Simulation summary

According to r²SCAN+SOC, cubic HfPbO3 in Pm-3m has a G_Hill of 95.76 GPa, a modulus of elasticity (Hill average) of 245.0 GPa, an elastic constant C11 of 360.6 GPa, an elastic constant C12 of 97.04 GPa and an elastic constant C44 of 77.18 GPa.
At the TPSS level, rock-salt ZrN in Fm-3m shows a mean density of states in a window of roughly ±0.2 eV centred on EF of 0.323 states/eV per atom and a mean magnitude of the group velocity on the Fermi surface of 10.44 10⁵ m/s.
According to r2SCAN, Ni6FeMn in Fm-3m ((001)-plane biaxial strain: -2.25%) has a mean density of states in a window of roughly ±0.2 eV centred on EF of 0.461 states/eV per atom, a spin polarisation of the electronic states near the Fermi level of -38.81 % and a largest atomic spin magnetic moment of 3.405 Bohr magnetons.
At the PET-OMAD-S (machine-learned potential) level, InP shows an average volume per atom of 25 Å^3/atom. When InP (F-43m) is measured, the volume is 25.41 Å³/atom (diffraction).
At the PBE level, NiNa2F6 in Fm-3m shows a formation energy of -2.1 eV/atom.
According to optB88-vdW, NiV2S4 in C2/m has an average volume per atom of 15 Å^3/atom.
According to PET-OMat-S (machine-learned potential), MnCdC2O6 in R-3 has an average volume per atom of 11 Å^3/atom.
At the PBEsol level, Hg2MnS3 in I-4m2 ((100) biaxial strain, ε∥ = +1.5%, ε⊥ = 0) shows a largest atomic spin magnetic moment of 3.859 Bohr magnetons, an elastic strain energy of 4.270 meV/atom and an average in-plane stress (tensile positive) of 1.903 GPa.
At the PBE level, Ta2WCo9 in R3m (+1.5% uniaxial strain along [0001]) shows a theoretical VBM–CBM gap of 0.0 eV.
At the PET-MAD-S 1.6 (machine-learned potential) level, Ga6AsSb5 in Cm shows a K0 of 51 GPa.
According to PET-OMat-S (machine-learned potential), Mn2Te3 in R-3 has a G_Hill of 20.45 GPa, a modulus of elasticity (Hill average) of 51.51 GPa, a Hill-averaged Poisson ratio of 0.259, an aggregate compressional wave velocity VP of 3.141 km s⁻¹, a transverse sound velocity vt of the polycrystalline aggregate of 1.791 km s⁻¹ and a ΘD (elastic) of 200.9 K.
According to PET-OMat-S (machine-learned potential), γ′-Co4N has a G_Hill of 99.12 GPa, a modulus of elasticity (Hill average) of 257.4 GPa, an elastic constant C11 of 386.8 GPa, an elastic constant C12 of 125.9 GPa and an elastic constant C44 of 82.40 GPa.
At the PBE+D3(BJ) level, WMoS2Se2 in P3m1 (-2% uniaxial strain along [11-20]) shows an average volume per atom of 18 Å^3/atom.
At the PBE level, Hg5Rh2Fe2 in Fmmm shows an average volume per atom of 20 Å^3/atom.
At the EAM (force field) level, Pt3FeCo4 in I4/mmm (remark: without LO-TO splitting) shows a highest phonon wavenumber at q = 0 (without LO–TO splitting) of 261 cm^-1.
According to PBEsol, Zn2CaSb2 in P-3m1 (0.5 GPa) has a theoretical VBM–CBM gap of 0.0 eV. In the lab, Zn2CaSb2 (P-3m1) at ambient pressure shows a band gap of 0.26 eV (polycrystal, thermal gap from the Seebeck maximum).
According to PBEsol, half-Heusler MgNiBi in F-43m has a mean density of states in a window of roughly ±0.2 eV centred on EF of 0.480 states/eV per atom, a mean magnitude of the group velocity on the Fermi surface of 6.810 10⁵ m/s, a direction-averaged Drude plasma frequency of 5.669 eV and a product of resistivity and electron mean free path, averaged over directions of 11.18 10⁻¹⁶ Ω m².
According to PBE+D3(BJ), SnSSe in P-3m1 (+1.5% biaxial strain in the (0001) plane, other dimensions held) has a nearest-neighbor distance averaged over all atoms of 2.659 Å, a shortest S nearest-neighbour distance of 2.629 Å and a d_max from S to its first coordination shell of 2.629 Å.
At the r²SCAN+rVV10 level, CuAl2-type NiTa2 shows a mean density of states in a window of roughly ±0.2 eV centred on EF of 0.888 states/eV per atom.
According to PBE, MnMgSe2 in P-4m2 has a theoretical VBM–CBM gap of 2.0 eV.
According to SevenNet-0 (machine-learned potential), an ultrathin sheet of MnPTe3 (biaxial in-plane strain ε = -1.5%) has an elastic strain energy of 1.880 meV/atom and a mean in-plane stress (σxx + σyy)/2 (negative in compression) of -0.516 N/m.
According to r²SCAN+rVV10, orthorhombic InLiSe2 ((010)-plane biaxial strain: -1%) has an average volume per atom of 26 Å^3/atom.
At the PBEsol level, Nb3TaSe8 in Cmmm shows a lowest ω_opt(Γ) (< 0 if imaginary) of 12.75 cm^-1.
At the PBE+D3 level, α-Mg3Bi2 in P-3m1 shows an average volume per atom of 28 Å^3/atom.